Simulation summary

r²SCAN+rVV10 run on Bi4Au3Nd3 (space group #220) finished: V/N = 26.6 Å³ per atom
r2SCAN run on Sr4NaB3N6 (space group #229) finished: V/N = 15.3 Å³ per atom; vs measured: volume 15.48 Å³/atom (diffraction)